Calculated properties

HgPbBeSe3 (Cm, monoclinic)
functional: B3LYP
calculated bandgap energy: 2.13 eV

Ta3ReS8 (P-6m2), +4.5% biaxial strain in the (0001) plane, other dimensions held
functional: rev-vdW-DF2
calculated bandgap energy: 0.00 eV

LaAsO4 (I41/amd, tetragonal)
functional: DFT-r2SCAN
calculated bandgap energy: 4.76 eV

C18H8Se4 (P21/c, monoclinic), in the C18H8S4 lattice
functional: r2SCAN+D3(BJ)
calculated bandgap energy: 1.70 eV

rhombohedral AlBiO3, (11-20)-plane biaxial strain: -0.5%
functional: DFT-PBEsol
calculated bandgap energy: 2.73 eV

Ga2Rh2ZrHfMg2 (P-4m2, tetragonal), P-4m2-type order, 33% pairs of dissimilar atoms
functional: DFT-HSE06
calculated bandgap energy: 0.00 eV

TlGaSTe (P3m1), +1% biaxial strain in the (0001) plane
functional: vdW-DF-C09
calculated bandgap energy: 0.00 eV

Zn2Au2Ba3P4 (P-3m1, trigonal), (0001)-plane biaxial strain: -1%
functional: DFT-PBEsol
calculated bandgap energy: 0.00 eV

Cd6S2SeTe3 (Cm, monoclinic), (001)-plane biaxial strain: -1%
functional: mTASK
calculated bandgap energy: 1.84 eV

Al10Cu2NbTaTi2 (I4/mmm, tetragonal)
functional: DFT-HSE06
calculated bandgap energy: 0.00 eV

Sb2O3 (P63mc), at 12 GPa
functional: SOGGA11-X
calculated bandgap energy: 2.96 eV
experiment: Sb2O3 (Fd-3m) at ambient pressure: optical gap = 4.0 eV (roughly, for indirect transitions, at an unstated temperature, by optical measurements)

NaRb3S2 (P-4m2, tetragonal), in the Cs3NaS2 lattice
functional: PBEsol0
calculated bandgap energy: 3.11 eV